orthorhombic HfSn2SiO8 (Immm) / HSE06@PBE / calculated minimum direct band gap: 3.966 eV
monoclinic CoNb2Si2 (C2/m) / PBEsol / average DOS within approximately ±0.2 eV of the Fermi level: 0.551 states/eV per atom
cubic MoMnIrGe (F-43m) / rSCAN (remark: doubtful) / cell volume per atom: 14.0 Å3/atom
orthorhombic NbZrB2 (Amm2) / PBEsol+DMFT / largest lasting magnetic moment of any d shell in the paramagnetic regime: 0.093 Bohr magnetons / largest equal-time local magnetic moment of any d shell: 1.699 Bohr magnetons
hexagonal Gd2O3 (P-3m1), strained +3.6% in shear between [11-20] and [1-100] / rigid-ion Morse (force field) / strain energy E_s: 1.390 meV atom⁻¹ / shear stress σ_s: 0.832 GPa
tetragonal Sc3Cd2In (P4/mmm), +1.2% isotropic strain within the (100) plane / BEEF-vdW / average DOS within approximately ±0.2 eV of the Fermi level: 1.061 states/eV per atom / strain energy E_s: 0.865 meV atom⁻¹ / direction-averaged in-plane stress σ_ip (positive for tension): 0.559 GPa
laitakarite (Bi4Se3), -1.2% [11-20] uniaxial strain / GFN1-xTB (tight binding) / cell volume per atom: 27.4 Å3/atom; vs experiment: unstrained Bi4Se3 (R-3m): volume 30.08 Å³/atom (diffraction)
Rb2PdPtO4 (Amm2), -2.4% biaxial strain in the (100) plane / OFR2 / average DOS within approximately ±0.2 eV of the Fermi level: 0.739 states/eV per atom
tetragonal Rb2TlGaCl6 (P4/mmm) / rev-vdW-DF2 / ΔH_f: -1.48 eV per atom
tetragonal Sc2Pd9Ga (P4/mmm) / r2SCAN / ρ: 10.07 g/cc / avg. NN distance r_NN: 2.767 Å / unit-cell parameter a: 3.963 Å / length of lattice vector c: 11.73 Å / ⟨d⟩ from the Pd site to its 12 NNs: 2.790 Å
rhombohedral BaBiO3, strained +2.4% in shear between [0001] and [11-20] / HSE06 / shear stress σ_s: 0.843 GPa
rhombohedral Ta3Nb4 (R3m), fixed Ta3Mo4 cell / vdW-DF3-opt1 / average DOS within approximately ±0.2 eV of the Fermi level: 1.340 states/eV per atom
orthorhombic CuSiP2 (Ima2) / r2SCAN / ρ: 3.616 g/cc / avg. NN distance r_NN: 2.233 Å / unit-cell parameter a: 7.351 Å / lattice parameter b: 7.520 Å / length of lattice vector c: 10.21 Å / ⟨d⟩ from the Cu site to its 4 NNs: 2.244 Å
trigonal SrNiSO6 (P312) / r2SCAN / K_0: 132 GPa
A15 V3Au (Pm-3n) / PBEsol / cell volume per atom: 13.9 Å3/atom; vs experiment: V3Au (Pm-3m): volume 15.57 Å³/atom (diffraction)
C8H6N2S6 (P21/c), at 1.5 GPa / rVV10 (remark: without LO-TO splitting) / highest Γ-point phonon frequency: 3089 1/cm
TmCd3 (Pm-3m) / SevenNet-l3i5 (machine-learned potential) / longitudinal wave velocity of the polycrystalline aggregate: 3.040 km/s / speed of sound (shear waves, polycrystal): 1.442 km/s / elastic Debye temperature θ_D: 168.4 K
BaAu2Si (P63/mmc), on the lattice of BaNi2Si / PBEsol / average DOS within approximately ±0.2 eV of the Fermi level: 0.423 states/eV per atom / G_H: 42.79 GPa / VRH Young's modulus: 118.7 GPa / second-order elastic constant C11: 246.2 GPa / second-order elastic constant C12: 153.4 GPa / second-order elastic constant C13: 154.3 GPa
rhombohedral AgLi2InF6 (R3) / GW (G₀W₀@r2SCAN) / calculated minimum direct band gap: 5.614 eV
orthorhombic KAg3ZrSe2S2 (Cmm2), +1% isotropic strain within the (001) plane / HSE06 / first-shell Se bond distance (max.): 2.760 Å / strain perpendicular to the (001) plane: -0.727 %
orthorhombic Fe5PtPdNi (Imma) / MACE-MPA-0 (machine-learned potential) / G_H: 58.94 GPa / VRH Young's modulus: 157.9 GPa / highest zone-center phonon frequency of the computed cell: 216.0 1/cm / ΔE vs. Amm2 order: 0.497 meV atom⁻¹ / Voigt-Reuss-Hill Poisson ratio ν_VRH: 0.339 / longitudinal wave velocity of the polycrystalline aggregate: 4.861 km/s
rhombohedral Ti3Ni4 (R-3) / r2SCAN / average DOS within approximately ±0.4 eV of the Fermi level: 0.786 states/eV per atom
cubic Rb2ZnHgF6 (Fm-3m) / PBEsol / ρ: 5.702 g/cc / avg. NN distance r_NN: 2.256 Å / unit-cell parameter a: 8.625 Å / ⟨d⟩ from the Zn site to its 6 NNs: 2.024 Å
monoclinic IrGeTe4 (P2/m) / rVV10 / K_0: 54 GPa
monoclinic Ag3POSe3 (Cm) / HSE06 / calculated band gap E_g: 1.05 eV
monoclinic Y6AsBi3Sb2 (C2) / PBEsol / calculated band gap E_g: 0.00 eV
rhombohedral Cd5Hg2Te7 (R3m) / r2SCAN / unit-cell parameter a: 4.644 Å / length of lattice vector c: 79.48 Å / ρ: 6.229 g/cc / avg. NN distance r_NN: 2.841 Å
monoclinic Mo4W5 (C2/m), -3% isotropic strain within the (001) plane / PBEsol / calculated band gap E_g: 0.00 eV
rhombohedral Pb2Sn2HgS5 (R3m) / vdW-DF-cx / calculated band gap E_g: 0.23 eV
tetragonal Sc4Pt3Zn (P4/mmm), +1.6% isotropic strain within the (001) plane / PET-OMat-S (machine-learned potential) / cell volume per atom: 18.5 Å3/atom
rhombohedral RuZrNbN2 (R3m) / r2SCAN / ΔH_f: -0.90 eV per atom
tetragonal CoPtSi (P4/nmm), -0.75% [001] uniaxial strain / r2SCAN / average DOS within approximately ±0.2 eV of the Fermi level: 0.673 states/eV per atom / strain energy E_s: 0.527 meV atom⁻¹ / applied uniaxial stress (σ > 0 for tension): -1.804 GPa